Simulation summary

With HSEsol, we obtain for the Tl_Al defect in ScFe₂Al₄ (I4/mmm, No. 139) (1 in 16) a density of states within about 0.4 eV of the Fermi level of 0.372 states/eV per atom, a spin polarisation near the Fermi level of -16.90 %, a net spin moment of the cell of 19.73 μB and a largest spin moment on one atom of 2.857 μB.
With LDA+SOC, we obtain for the (112̄0) surface of Cr₂SbTe₆ (P3̄1m, No. 162) (3.5 Å film) (remark: not the ground state) a work function of 4.8 eV.
Calculations on the (100) surface of NpAl4 (Imma) (6.6 Å film) with PET-OMat-S (machine-learned potential) (remark: not the ground state) yield a surface energy of 1.1 J/m2.
With hybrid DFT (HSE06), we obtain for the (0 0 1) surface of ScBiO₄ (P2/c, No. 13) (8.0 Å film) an ionization potential of 8.0 eV.
Calculations on the Gd_Ra defect in Ra₂VNbO₆ (I4/mmm, No. 139) (1 in 6) with DFT (PBEsol) (remark: not the ground state) yield a spin polarisation near the Fermi level of -4.23 % and a largest spin moment on one atom of 6.771 μB.
Calculations on the neutral Ti_V defect (next to 4 Ir and 4 V) in TiV₂Ir (F4̄3m, No. 216) (32-atom cell) with vdW-DF2 yield a density of states within about 0.4 eV of the Fermi level of 0.913 states/eV per atom.
Calculations on the (101̄0) surface of Ru₃Ir₂Co (P3̄m1, No. 164) (4.6 Å film) with DFT-LDA yield a work function of 4.8 eV.
With r2SCAN+SOC, we obtain for the neutral Nb_Ta defect (site 2 of 2) in Ta₂Nb₃VC₃ (P3m1, No. 156) (36-atom cell) a density of states within about 0.4 eV of the Fermi level of 0.382 states/eV per atom.
With DFT (PBEsol), we obtain for Zn₅S₃Se₂ (C2, No. 5) a mean distance from S to its 4 nearest neighbours of 2.326 Å.
With GAM, we obtain for the neutral As_In defect (site 4 of 6) in In₆P₃AsSb₂ (Pm, No. 6) (24-atom cell, from the pure elements) (remark: doubtful: it includes the strain energy of another functional's geometry) a formation energy of 1.2 eV.
With DFT (r2SCAN), we obtain for Sr4Zn2As2BiSb (Cm) a hole mass (harmonic mean over directions) of 0.181 m_e and an energy of mixing from Sr2ZnAsBi and Sr2ZnAsSb in the Cmc21 structure of 0.743 meV/atom.
With SevenNet-0 (machine-learned potential), we obtain for the neutral Y_Ru defect in YRu₂Ga₂C (P4/mmm, No. 123) (24-atom cell, from the pure elements) a formation energy of 1.0 eV.
Calculations on the neutral Bᵢ defect in FeCoPt₂ (I4/mmm, No. 139) (32-atom cell) with SOGGA11 yield a density of states within about 0.4 eV of the Fermi level of 0.974 states/eV per atom, a spin polarisation near the Fermi level of -48.20 %, a net spin moment of the cell of 42.22 μB and a largest spin moment on one atom of 2.976 μB.
With DFT (PBEsol), we obtain for EuAgP (P63/mmc) a lattice constant a of 4.311 Å and a lattice constant c of 7.801 Å. Experimentally, EuAgP (P63/mmc) has a = 4.395, c = 8.057 Å.
Calculations on Ni₆V₆O₂₀Cl (C2, No. 5) with DFT (r2SCAN) yield a lattice constant a of 13.09 Å, a lattice constant b of 8.470 Å and a lattice constant c of 7.147 Å.
Calculations on the (100) surface of BaAgCuSb2 (P4/nmm) (4.7 Å film) with TM yield a density of states within about 0.2 eV of the Fermi level of 0.465 states/eV per atom.